Simulation summary

zinc telluride was studied in PBE+D3(BJ), where its average volume per atom equals 28.2 A^3/atom. As measured, it has a volume of 28.08 Å³/atom (diffraction).
SrAuSi3 (space group I4mm) was studied in PBE+D3, where its average volume per atom equals 19.1 A^3/atom.
2H-lead(II) iodide was studied in GW (G0W0 from PBE), where its calculated electronic band gap equals 3.03 eV. In the lab, it shows a band gap of 2.4 eV.
InGa3Se4 (space group P3m1, trigonal) (under uniaxial strain of +2.4% in the [11-20] direction) was studied in PET-OMAD-S+D3(BJ) (machine-learned potential) (remark: without LO-TO splitting), where its highest phonon wavenumber at q = 0 (without LO–TO splitting) equals 296 cm-1.
SrFePt (space group Imma, orthorhombic) (under uniaxial strain of +2.4% in the [100] direction) was studied in PBE, where its magnetic moment equals 0.88 Bohr magnetons per atom.
MgZnSn2O6 (space group R3) was studied in PBEsol (remark: without LO-TO splitting), where its highest phonon wavenumber at q = 0 (without LO–TO splitting) equals 611 cm-1.
Within LDA, Sc2AlN3 (space group Immm, orthorhombic) (biaxial ε_∥ = -1.5%, (001) plane) is found to have an E_strain of 7.713 meV atom⁻¹ and a ⟨σ_∥⟩ (tension positive) of -8.373 GPa.
Within LDA, In2PSb (space group P3m1, trigonal) (under uniaxial strain of +0.5% in the [0001] direction) is found to have an average volume per atom of 29.2 A^3/atom.
Rb2AgMnF6 (space group Fm-3m, cubic) (under uniaxial strain of +1.6% in the [111] direction) was studied in optB86b-vdW, where its average DOS within approximately ±0.2 eV of the Fermi level equals 0.221 states/eV per atom, its degree of spin polarisation around E_F equals 100 % and its maximum atom-resolved spin moment equals 3.717 Bohr magnetons.
Within PBE+rVV10L, zinc germanium arsenide (space group P-4m2, tetragonal) is found to have a formation energy per atom of -0.11 eV atom⁻¹. As measured, ZnGeAs2 (I-42d) has a formation enthalpy of -73.2 kJ/mol.
Cu3HgC (space group Pm-3m) was studied in MACE-MPA-0 (machine-learned potential) (remark: without LO-TO splitting), where its highest phonon wavenumber at q = 0 (without LO–TO splitting) equals 428 cm-1.
Within rev-vdW-DF2, Ge2Au2Te5 (space group P-3m1, trigonal) is found to have a formation energy per atom of -0.11 eV atom⁻¹.
1T-hafnium diselenide was studied in r2SCAN+rVV10, where its lowest zone-center optical phonon frequency (negative if imaginary) equals 106.1 cm-1.
Within GW (G0W0 from LDA), W2SeTe3 (space group P3m1) is found to have a calculated electronic band gap of 0.94 eV.
Within PBE+D3(BJ), SnPt3SSe7 (space group P3m1, trigonal) is found to have a formation energy per atom of -0.39 eV atom⁻¹.
Within PBEsol, NiAs-type titanium arsenide (biaxial ε_∥ = +1.6%, (0001) plane) (remark: without LO-TO splitting) is found to have a highest phonon wavenumber at q = 0 (without LO–TO splitting) of 274 cm-1.
Within HSE06@PBE, Pb8Cd2S5Te5 (space group Cm) is found to have a calculated electronic band gap of 1.20 eV.
KH2PO3S (space group Cm, monoclinic) (under biaxial strain of +3% in the (100) plane, other dimensions fixed) was studied in rSCAN, where its effective mass of electrons equals 0.46 m_0.
Within LDA (VWN), WMoS2Se2 (space group P-6m2, hexagonal) is found to have a hole effective mass m_h* harmonically averaged over directions of 0.747 m_0.
Within PBEsol, CdZnSe2 (space group P3m1, trigonal) is found to have an average volume per atom of 25.2 A^3/atom.
BAlSbAs (space group Cm, monoclinic) was studied in PET-MAD-S 1.6 (machine-learned potential), where its Voigt–Reuss–Hill shear modulus equals 48.40 GPa, its E_Hill equals 119.0 GPa, its ω_max(Γ) of the simulation cell equals 575.9 cm-1 and its energy relative to the Pm ordering with 50% unlike pairs equals -28.48 meV atom⁻¹.
Within PBEsol, LaH3O3 (space group P63, hexagonal) (remark: without LO-TO splitting) is found to have a highest phonon wavenumber at q = 0 (without LO–TO splitting) of 3605 cm-1. As measured, LaH3O3 (hexagonal, P63/m) has a highest zone-centre phonon of 3616 cm⁻¹ (powder, FT-IR).
SnSiGe2 (space group Pmm2) (-3% biaxial strain in the (010) plane, other dimensions held) was studied in r2SCAN0 (remark: doubtful: the step to a band edge, which was taken from another method's bands, may not hold here), where its calculated electronic band gap equals 1.09 eV.
Within PET-OMat-S (machine-learned potential), Cu2NF (space group P-4m2) (+1.5% biaxial strain in the (001) plane) is found to have an average volume per atom of 12.1 A^3/atom.